Calculated properties

Task: estimate the GGA-PBE result for Nb$_2$Ta$_4$CN$_5$ [No. 6].
Answer: calculated band-gap energy 0.00 eV

Task: estimate the GGA-PBE result for a neutral O vacancy ($\mathrm{V_{O}}$) (site 3 of 3) in Ru$_2$LaRbO$_6$ [No. 123] (30 atoms per supercell, pure elements as reference).
Answer: E$_f$ 3.71 eV

Q: What does DFT-LDA give for Al$_2$NiMn [No. 123]?
A: The magnetic moment is 0.51 μB/atom.
As measured, Ni0.5Mn0.5Al (alloy, Pm-3m) has a saturation moment per atom of 0.385 μB (4 K, vibrating sample magnetometry).

Task: estimate the SCAN result for AlCoO$_3$ [No. 148].
Answer: calculated band-gap energy 2.57 eV

Task: estimate the GGA-PBE result for Al$_4$PBi$_2$Sb [No. 156].
Answer: average volume per atom 29.1 Å3/atom

Q: What does PET-MAD-S 1.6 (machine-learned potential) give for Cu$_2$ScN$_2$I [No. 187]?
A: The wavenumber of the lowest-lying optical phonon at the Brillouin zone centre (negative if imaginary) is 42.31 1/cm.

Q: What does GGA-PBE give for a MgO(1 0 0) slab [No. 136] (film 11.1 angstroms in thickness)?
A: The γ$_{surf}$ is 0.93 J/m2.
When MgO (NaCl type, Fm-3m) is measured, the surface energy is 1.15 J/m² ((100) face).

Q: What does WC give for a RbCsF$_2$(11-20) slab [No. 166] (film 8.4 angstroms in thickness)?
A: The calculated lowest direct bandgap is 4.558 eV.

Q: What does HSE06 hybrid DFT give for TiZrSr$_2$O$_6$ [No. 87]?
A: The calculated largest spacing between adjacent energy levels near the Fermi level is 4.267 eV and the calculated energy gap between occupied and unoccupied states is 4.267 eV.

Q: What does optB88-vdW give for the (001) surface of FeB-type TiSi [Pnma] (12.4 Å film)?
A: The E$_{vac}$ − E$_F$ is 4.29 eV.

Task: estimate the HSE06@PBE result for Sb$_2$STe$_2$ [No. 160].
Answer: calculated lowest direct bandgap 0.645 eV

Task: estimate the GGA-PBEsol result for a KH(1 1 0) slab [No. 225] (film 7.9 angstroms in thickness).
Answer: γ$_{surf}$ 0.33 J/m2